DFT results

graphite (C) in No. 194, two-dimensional (2D) nanosheet, 3 layers / optB88-vdW / computed band gap 0.00 eV; vs experimental value: C (P63/mmc): band gap = 0.0 eV (film, 1 layer, electrical transport in field-effect transistors)
SnSiGe2 in P-4m2 / DFT (r2SCAN) / energy of mixing from SiGe and SnGe in the F-43m structure 49.30 meV/atom
tetragonal InAs in No. 119, P_As defect, under -3% of biaxial strain in the (001) plane, 1 in 16 / HSE06+D3(BJ)-ATM / computed widest gap near the Fermi level 0.503 eV / computed gap between filled and empty levels 0.503 eV; vs experimental value: undoped InAs (F-43m): band gap = 0.36 eV
cubic In₃AlAs₄ in No. 215, Zn_Al defect, 1 in 4 / MACE-MPA-0 (machine-learned potential) / substitution energy 0.34 eV